W3Ge2Si4 in C2/m by DFT (PBEsol) -> lattice constant a 12.14 Å, cell length b 4.582 Å, unit-cell parameter c 4.579 Å, ρ_calc 10.75 g/cc, avg. NN distance rNN 2.602 Å, conventional unit cell angle β 100.8 °
TaWS4 in P-6m2, bismuth at the tantalum position, 1 out of 4 by optB88-vdW (remark: doubtful: it includes the strain energy of another functional's geometry) -> substitutional energy 6.12 eV
MoO2 in P63/mmc by PET-OMAD-S+D3(BJ) (machine-learned potential) -> volume 11.1 Å³/atom; vs observed: MoO2 (P21/c): volume 10.83 Å³/atom (diffraction)
lanthanum hexaboride in Pm-3m, zirconium at the lanthanum position, 1 out of 8 by r2SCAN meta-GGA -> mean density of states in a window of roughly ±0.4 eV centred on EF 0.130 states/eV per atom